Calculated properties

[hybrid DFT (HSE06)] Ga2O3 (gallium oxide) (space group P63/mmc): computed energy band gap = 4.0 eV [measured: Ga2O3 (C2/m): band gap 4.9 eV (bulk)]
[DFT (PBEsol)] InGaPAs (space group P3m1), (10-10) biaxial strain, ε = -0.8% (remark: doubtful: the gap is so narrow that the bands may be crossed or inverted): computed energy band gap = 0.0 eV
[r²SCAN+D3(BJ)] Al2InSe2S2 (space group Cm): computed energy band gap = 0.0 eV
[DFT (r2SCAN)] Rh2PtCu3 (space group Amm2), sheared by +6.75% between the [100] and [010] axes: computed energy band gap = 0.0 eV
[DD-r²SCANH] InGaAl2Sb4 (space group Cm): computed energy band gap = 1.1 eV
[TASK] CsYTlInI6 (space group R3): computed energy band gap = 3.8 eV
[DFT (PBEsol)] MgCd2HgTe4 (space group Amm2): computed energy band gap = 0.4 eV
[HISS] BiGaO3 (space group Cm), at a pressure of 3 GPa: computed energy band gap = 3.8 eV
[hybrid DFT (HSE06)] marcasite-type ruthenium diarsenide (space group Pnnm), +2% axial strain in the [001] direction: computed energy band gap = 0.9 eV [measured: unstrained RuAs2 (Pnnm): band gap 0.69 eV (powder, temperature-dependent resistivity)]
[MS-PBEl] Er2BiTe (space group R-3m), at a pressure of 4.5 GPa: computed energy band gap = 0.0 eV
[BEEF-vdW] MgZn3S2Se2 (space group R3m), +1% axial strain in the [0001] direction: computed energy band gap = 1.4 eV
[LAK] Mg4GeTe3S2 (space group Cm), cell parameters taken from Mg4GeSe3S2: computed energy band gap = 0.5 eV
[HISS+SOC] AgCdInSe3 (space group Cm): computed energy band gap = 1.1 eV
[DFT-LDA] Zn4SSe3 (space group P-43m), at a pressure of 6 GPa: computed energy band gap = 1.7 eV
[hybrid DFT (HSE06)] Ti2InN (space group C2/m): computed energy band gap = 0.0 eV [measured: Ti2InN (Cr2AlC type, P63/mmc): band gap 0 eV (a metal, no gap)]
[MN15] 2H-CuGaO2 (space group P63/mmc): computed energy band gap = 4.8 eV [measured: CuGaO2 (phase not stated): optical gap 3.6 eV (direct absorption edge, at F and L points)]
[TASK] GaAl3As3Sb (space group Amm2): computed energy band gap = 1.0 eV
[DFT (PBEsol)] Cd3Zn2Se4Te (space group Cm), at a pressure of 2 GPa: computed energy band gap = 0.6 eV
[r²SCAN-L] ZrPtGe (space group F-43m), under biaxial strain of -4.5% in the (001) plane, other dimensions fixed: computed energy band gap = 1.3 eV
[r²SCAN0] SrCaTiPtO6 (space group I-4): computed energy band gap = 3.7 eV
[GW (G0W0 from PBEsol)] B2 TiAl (space group Pm-3m): computed energy band gap = 0.0 eV [measured: TiAl (phase not stated): band gap 0 eV (metallic, no gap)]
[hybrid DFT (HSE06)] CsAuF6 (cesium hexafluoroaurate) (space group R-3m), (0001) biaxial strain, ε = +1%: computed energy band gap = 4.8 eV
[r²SCAN+SOC] TiV5Sb2 (space group P-4m2): computed energy band gap = 0.0 eV
[DFT (r2SCAN)] W2Nb (space group Cmmm): computed energy band gap = 0.0 eV
[DFT (PBEsol)] MoPt2Au (space group P4/mmm): computed energy band gap = 0.0 eV
[hybrid DFT (HSE06)] Mo2BP (space group P63/mmc): computed energy band gap = 0.0 eV
[hybrid DFT (HSE06)] LiHSe (space group Cc), -1.6% uniaxial strain along [001]: computed energy band gap = 3.8 eV
[GW (G0W0 from r²SCAN)] Zn2Cd2Se3Te (space group Pm): computed energy band gap = 1.2 eV
[sX-LDA] Mg3Zn4S5Se2 (space group R3m): computed energy band gap = 2.6 eV
[GW (G0W0 from HSE06)] InGa3Se4Te2 (space group Cm): computed energy band gap = 1.9 eV
[DFT (r2SCAN)] kesterite Cu2ZnSiTe4: computed energy band gap = 0.7 eV [measured: Cu2ZnSiTe4 (tetragonal, I-42m): band gap 1.47 eV]
[SCAN] Ag3NbSe4 (space group P-43m): computed energy band gap = 1.6 eV